First-principles data

DD-r2SCANH gives GaS (R-3m) a calculated largest energy gap near the Fermi level of 2.883 eV and a calculated gap between the highest occupied and lowest unoccupied levels of 2.883 eV. As measured, GaS (3-layer polytype, R-3m) has a band gap of 2.55 eV (film, room-temperature photoluminescence).